Formula	Space group	Case	Theory	Volume [Å³ per atom]	observed
lead copper sulfide (PbCu$_2$S$_2$)	I4/mmm	-	AM05	17.2	-
ReMoWS9	P3m1	-	DFT-LDA	24.3	-
MgSc2FeSn3	Pnma	-	GGA-PBE	22.1	-
Ga$_2$Al$_2$P$_3$As	Pm	(100)-plane biaxial strain: +2.4%	GGA-PBEsol	21.7	-
Mn3ZnF8	P-42m	+2.4% uniaxial strain along [001]	GGA-PBEsol	11.6	-
magnesium zinc oxide (Mg$_2$Zn$_3$O$_5$)	Imm2	(010)-plane biaxial strain: +3%	GGA-PBEsol	12.3	-
MnCoPd$_3$Cu$_3$ intermetallic	P$\bar{4}$m2	-	SevenNet-l3i5 (machine-learned potential)	13.5	-
tungsten platinum sulfide (W$_3$PtS$_8$)	P$\bar{6}$m2	-	GFN1-xTB (tight binding)	16.9	-
HfLu intermetallic	P$\bar{6}$m2	-	GGA-PBE	25.1	-
Ti3Pb	P63/mmc	-	GGA-PBEsol	17.9	-
Hf3Ru2N5	Immm	-	SevenNet-l3i5 (machine-learned potential)	11.3	-
KCuH$_2$O$_2$	C2	-	MACE-MPA-0+D3(BJ) (machine-learned potential)	14.3	-
lithium iron zinc arsenide (LiFe$_2$ZnAs$_2$)	Pmma	(001)-plane biaxial strain: +2%	GGA-PBEsol	14.3	-
K4NiAs2	Cmcm	-	GGA-PBE	32.8	-
W5MoN6	P-6m2	-	PET-OMat-S (machine-learned potential)	10.3	-
strontium indium tantalum oxide (Sr$_2$InTaO$_6$)	I4/m	-	MACE-MPA-0 (machine-learned potential)	13.9	volume = 13.68 Å³/atom (diffraction)